crystal; symmetry; system; method; remark; volume [Å³/atom]; measured
TiSnSr2O6; P4/mmm; input structure in space group P4mm; SevenNet-0 (machine-learned potential); -; 13; -
FeMnGe2; P21; under uniaxial strain of -1.6% in the [100] direction; PET-OMat-S (machine-learned potential); -; 13; -
Co12Hf2P7; P-6; -; SevenNet-0 (machine-learned potential); -; 12; -
ZrHf2S3Se3; P3m1; under biaxial strain of +0.75% in the (0001) plane; rev-vdW-DF2; -; 24; -
Ga2Ni3Ti3B; Amm2; -; PBEsol; -; 13; -
B2NP; P-6m2; -; GFN1-xTB (tight binding); doubtful: it relaxed to a cell whose proportions differ from the given one's by over 8%; 12; -
Ta3O2; Aem2; -; PBE; -; 14; -
GaInP2; P-4m2; -; SevenNet-l3i5 (machine-learned potential); -; 24; -
AlGa4InN6; P3m1; under uniaxial strain of -1% in the [0001] direction; PBEsol; -; 12; -
Al2Ga2P3As; Pm; under biaxial strain of +2.4% in the (100) plane; PBEsol; -; 22; -
half-Heusler PtHfGe; -; -; PW91; -; 20; -
Sn2Pd3Au3; Pm; -; PBEsol; -; 17; -
B2 ruthenium aluminide; -; under biaxial strain of +1.5% in the (001) plane; r2SCAN; -; 13; unstrained RuAl (Pm-3m): volume = 13.39 Å³/atom (diffraction)
SnHf3O8; I-42m; -; revPBE; -; 12; -
Al3P2As; C222; under biaxial strain of +2.4% in the (001) plane; PET-OMat-S (machine-learned potential); -; 22; -
InGa2N3; P-3m1; -; PET-OMat-S+D3(BJ) (machine-learned potential); -; 11; -